formula & symmetry & system & functional & result & observed \\
\hline
BeS2 & P-421m & - & HSE06 hybrid DFT & cell volume per atom 20.7 Å3/atom & - \\
Mg12Se2S21 & P3 & - & HSE06 hybrid DFT & net spin moment 0.00 μB/atom & - \\
orthorhombic CdSiAs$_2$ & Pmc2$_1$ & - & HSEsol & net spin moment 0.00 μB/atom & - \\
orthorhombic TcGe & Pnma & - & r2SCAN meta-GGA & cell volume per atom 15.2 Å3/atom & - \\
orthorhombic La$_2$SnS$_5$ (010) surface & Pbam & - & r²SCAN+rVV10 & E$_{vac}$ − E$_{VBM}$ 5.93 eV & - \\
monoclinic Pb$_3$SnGe$_4$Te$_8$ (112) surface & Cm & - & r²SCAN+rVV10 & surface energy 0.36 J/m² & - \\
Ti4Be2C5 & P-3m1 & - & anisotropic Eliashberg theory in r²SCAN & anisotropic Eliashberg T$_c$ (r2SCAN) 0.0 K & - \\
SrCdOS & P63mc & - & r2SCAN meta-GGA & net spin moment 0.00 μB/atom & - \\
FePtAl2 & P4/mmm & - & r2SCAN meta-GGA & shear elastic modulus 80 GPa; tensile modulus 208 GPa & - \\
triclinic Bi$_4$Sn$_7$Te$_{13}$ & P-1 & - & r²SCAN+rVV10 & calculated density 6.80 g/cm³; E$_{compound}$ − E$_{competing}$ phases 26 meV/atom; cohesive energy (E$_{coh}$) 3.05 eV atom⁻¹ & - \\
monoclinic Tl$_4$CdNb$_2$O$_8$ & C2 & - & HSE06 hybrid DFT & E$_f$ -1.67 eV atom⁻¹ & - \\
trigonal DyLuO$_2$S & P3m1 & temperature: 300 & Boltzmann equation in r²SCAN & average lattice thermal conductivity at room temperature from the Boltzmann transport equation with r2SCAN 14.69 W m-1 K-1; lattice thermal conductivity along the least conductive direction at room temperature (r2SCAN) 11.1 W m-1 K-1; ratio of maximum to minimum directional lattice thermal conductivity at room temperature from the Boltzmann transport equation with the r2SCAN functional 1.49; mean ratio of phonon line width to phonon frequency at room temperature (DFT-BTE, r2SCAN) 1.10 %; Wigner coherence term as a fraction of the total lattice thermal conductivity at room temperature (r2SCAN, Boltzmann transport) 1.00 % & - \\
rhombohedral LiMn$_2$Te$_3$ & R3m & - & r2SCAN meta-GGA & E$_f$ -0.64 eV atom⁻¹ & - \\
cubic Sc$_3$InO$_6$ (111) surface & Ia-3 & - & r2SCAN meta-GGA & surface energy 1.09 J/m² & - \\
tetragonal YCu$_2$Ge$_2$ & I4/mmm & - & r2SCAN meta-GGA & net spin moment 0.00 μB/atom & - \\
rhombohedral Ti$_4$C$_3$O & R-3m & - & r2SCAN meta-GGA & lowest principal value of ρ$_e$-ph at room temperature from the r2SCAN functional 30.22 μΩ-cm; resistivity anisotropy ρ$_{max}$/ρ$_{min}$ (r2SCAN) 2.75; electron-phonon resistivity at 77 K in the Ziman approximation 2.25 μΩ-cm; temperature coefficient of resistivity (TCR) due to electron-phonon scattering at room temperature, calculated with r2SCAN 0.463 % per K; Drude mean free time of electrons at room temperature from the r2SCAN functional 8.9 fs; Drude plasma frequency calculated with r2SCAN 3.78 eV & - \\
CsBaCrN3 & Cmce & (010) surface, no spin & r2SCAN meta-GGA & E$_{vac}$ − E$_{VBM}$ 2.05 eV & - \\
cotunnite-type ZrO2 & Pnma & (010) surface & r2SCAN meta-GGA & surface energy 1.41 J/m² & ZrO2 (monoclinic, P21/c): mean surface energy 1.9 J/m² (surface enthalpy, derived from calorimetric data) \\
monoclinic Tl$_2$TiTa$_2$WO$_{11}$ & C2/c & - & r2SCAN meta-GGA & E$_f$ -2.57 eV atom⁻¹ & - \\
trigonal AgTe$_2$ (01-11) surface & P-3m1 & - & r²SCAN+rVV10 & work function 4.57 eV & - \\
Li4CuZnSi2 & P-6m2 & - & r2SCAN meta-GGA & net spin moment 0.00 μB/atom & - \\
calcium-ferrite-type CaGa$_2$O$_4$ & - & - & r2SCAN meta-GGA & shear elastic modulus 103 GPa; tensile modulus 261 GPa & - \\
orthorhombic La$_2$BeO$_4$ & Pnma & - & r2SCAN meta-GGA & static k value 20.5 & - \\
triclinic Ba$_2$SrAu$_2$Al$_2$O$_5$ & P1 & - & r2SCAN meta-GGA & incompressibility 79 GPa & - \\
tetragonal HfMnFe$_2$Co$_4$ & P4/mmm & - & r2SCAN meta-GGA & net spin moment 1.87 μB/atom & - \\
triclinic Y$_3$AgCuAuTe$_6$ & P1 & - & strained cells' levels (r²SCAN, without spin-orbit coupling) & hole deformation potential Ξ$_h$ 1.7 eV & - \\
rhombohedral AlSi$_2$As (11-20) surface & R3m & - & r2SCAN meta-GGA & surface energy 1.19 J/m² & - \\
rhombohedral Sn$_{13}$Te$_{10}$S$_3$ & R3 & temperature: 300 & r²SCAN+rVV10 & lattice contribution to the c-axis thermal conductivity at room temperature from Boltzmann transport theory at the r2SCAN level 0.59 W m-1 K-1 & - \\
cubic AgTe & Fm-3m & - & r²SCAN+rVV10 & net spin moment 0.00 μB/atom & - \\
orthorhombic PbTiO$_3$ & Pbam & - & r²SCANh & E$_f$ -2.52 eV atom⁻¹ & PbTiO3 (P4mm): formation enthalpy -1191 kJ/mol (single crystal, 298 K, Knudsen effusion mass spectrometry with DSC heat capacities) \\
rock-salt InSb & Fm-3m & - & Boltzmann equation in r²SCAN+rVV10 & average frequency-normalised phonon broadening at room temperature from r2SCAN including dispersion interactions 4.8 % & - \\
skutterudite EuFe$_4$P$_{12}$ & - & - & r2SCAN meta-GGA & calculated bandgap energy 0.00 eV & - \\